Computed values

DFT (PBEsol) predicts that Y2CoMoO6 (No. 148) (remark: not the ground state) has a density of 6.357 g/cc, a mean nearest-neighbor separation of 2.034 angstrom, a cell parameter a of 5.591 angstrom, a lattice parameter c of 12.41 angstrom and an average Mo-site bond length (6 nearest neighbors) of 1.986 angstrom.
DFT (r2SCAN) predicts that Pt5Al3 (No. 65) has a cell parameter a of 7.400 angstrom, a unit-cell parameter b of 7.953 angstrom, a lattice parameter c of 3.956 angstrom, a density of 15.07 g/cc and a mean nearest-neighbor separation of 2.603 angstrom. Measurements on Pt5Al3 (Pbam) find a density of 15.342 g/cm³ (X-ray).
PET-OMat-S (machine-learned potential) predicts that Co3Cu2AgSb6 (No. 148) has an incompressibility of 92 GPa.
MN12-L predicts that CsIF6 (No. 166) has a median photon energy of the optical transitions of 8.887 eV.
DFT (r2SCAN) gives Hf2ZrCo (Cmc21) (-0.8% uniaxial strain along [100]) a near-Fermi-level density of states (DOS, window half-width ≈ 0.2 eV) of 1.167 states/eV per atom, a strain energy per atom of 0.311 meV atom⁻¹ and a σ_uniaxial (tensile > 0) of -0.904 GPa.
DFT (PBEsol) predicts that Cs2MnBr4 (I4/mmm) (remark: not the ground state; without LO-TO splitting) has a highest-frequency Γ mode without LO–TO splitting of 161 1/cm.
DFT (LDA) predicts that Ta3Co7FeAl (No. 156) has a net magnetic moment μ of 0.31 μB/atom.
MACE-MPA-0 (machine-learned potential) gives Sc2Hf5ZrN8 (No. 139) a volume per atom of 11.6 Å3/atom.
hybrid DFT (HSE06) predicts that InCrFCl2 (No. 123) (ferromagnetic alignment) (remark: doubtful) has a calculated energy gap of 1.25 eV.
rev-vdW-DF2 predicts that NaRhAs (No. 198) has a near-Fermi-level density of states (DOS, window half-width ≈ 0.4 eV) of 0.594 states/eV per atom.
RPA@r²SCAN gives Pd7Al (Fm-3m) a formation energy from the elements of -0.36 eV per atom.
DFT (PBEsol) predicts that Cs2Rb2Mg4Sb3As (No. 107) has a min. optical phonon freq. at Γ (imag. as negative) of 49.88 1/cm.
DFT (r2SCAN) gives Li2CdSnS4 (No. 121) a calculated energy gap of 2.40 eV. Experimentally, Li2CdSnS4 (Pmn21) has an optical gap of 3.26 eV (diffuse-reflectance spectroscopy).
SevenNet-0 (machine-learned potential) gives CrNi2Al (No. 221) (remark: not the ground state) a highest Γ-point phonon frequency of the simulation cell of 358.0 1/cm and an energy relative to the ordered Fm-3m structure of 61.43 meV atom⁻¹.
vdW-DF2 predicts that Sb2Sc2Se3Te3 (R3m) has a calculated energy gap of 0.48 eV.
DFT (r2SCAN) gives CrAu7 (No. 123) a calculated energy gap of 0.00 eV.
PET-OMat-S (machine-learned potential) predicts that HgPb4S3Se2 (No. 139) (remark: without LO-TO splitting) has a highest-frequency Γ mode without LO–TO splitting of 274 1/cm.
DFT (r2SCAN) gives SrW2O6 (P-31m) (on the lattice of CaW2O6) a reflectivity at 589 nm of 6.881 %, a refractive index at 589 nm of 1.711, an imaginary part of the refractive index at 589 nm of 0.008, a refractive index at 193 nm of 1.738 and an imaginary part of the refractive index at 193 nm of 0.856.
AM05 predicts that TaRhAl5 (No. 123) has a volume per atom of 16.0 Å3/atom.
DFT (r2SCAN) gives Mg6Zr3Sc5 (No. 38) (Amm2-type order, 62% pairs of dissimilar atoms) a formation energy from the elements of -0.05 eV per atom.
PET-OMat-S (machine-learned potential) gives L10 PtMn (remark: doubtful: it relaxed to a cell whose proportions differ from the given one's by over 8%) a volume per atom of 15.0 Å3/atom. Experimentally, it has a volume of 14.66 Å³/atom (diffraction).
DFT (r2SCAN) gives VO2 (No. 225) (keeping the WO2 lattice) an incompressibility of 149 GPa. Experimentally, unstrained VO2 (monoclinic M1, P21/c) has a bulk modulus of 194 GPa (single crystal, 300 K, single-crystal XRD equation of state).
DFT (PBEsol) gives dolomite CaMgC2O6 a min. optical phonon freq. at Γ (imag. as negative) of 148.9 1/cm, a mean clamped-ion dielectric constant of 2.820, an isotropically averaged refractive index n(λ → ∞) of 1.679 and a birefringence (ne − no) of -0.188. In the lab, CaMgC2O6 (R-3) shows a refractive index of 1.6 (dolomite, average index) and a size of the birefringence of 0.179 (dolomite, at 589 nm).
DFT (PBEsol) gives Cu9InSn2 (P-6m2) a formation energy from the elements of 0.28 eV per atom.
DFT (PBEsol) predicts that Bi2GeTe4 (No. 119) has a calculated energy gap of 0.00 eV. In the lab, Bi2GeTe4 (R-3m) shows a band gap of 0.18 eV.
DFT (PBEsol) gives CoCu3Al3 (R3m) a volume per atom of 12.6 Å3/atom.
DFT (PBEsol) predicts that BaAgNaSe2 (No. 67) (remark: doubtful) has a mean clamped-ion dielectric constant of 7.762 and an isotropically averaged refractive index n(λ → ∞) of 2.786.
PET-OMat-S (machine-learned potential) predicts that AgSi2Sb2As (No. 9) has a modulus of rigidity (Hill average) of 18.84 GPa, a Hill Young's modulus EH of 50.27 GPa, a Poisson's ratio from the Hill-averaged bulk and shear moduli of 0.335, a longitudinal wave speed cL in a polycrystal of 3.910 km s⁻¹, a S-wave velocity of the polycrystalline material of 1.949 km s⁻¹ and a ΘD (elastic) of 217.2 K.
DFT (PBEsol) predicts that Mg3Zn5S6Se2 (P3m1) (on the lattice of Cd3Zn5S6Se2) has a directional harmonic mean hole mass ⟨1/mh*⟩⁻¹ of 0.439 m_0.
DFT (r2SCAN) predicts that B2 IrAl (under biaxial strain of +1.5% in the (111) plane, other dimensions fixed) has a near-Fermi-level density of states (DOS, window half-width ≈ 0.2 eV) of 0.290 states/eV per atom, a strain energy per atom of 10.84 meV atom⁻¹ and an average in-plane stress (tensile positive) of 8.305 GPa.
GLLB-SC gives zinc-blende GaN a CBM effective mass of 0.18 m_0. Experiment gives it an electron mass of 0.15 m_e (zincblende, band edge).
hybrid DFT (HSE06) gives Li3PO4 (No. 121) a formation energy from the elements of -2.54 eV per atom. Measurements on Li3PO4 (phase not stated) find a formation enthalpy of -2095.8 kJ/mol, or -2.7152 eV/atom (298.15 K).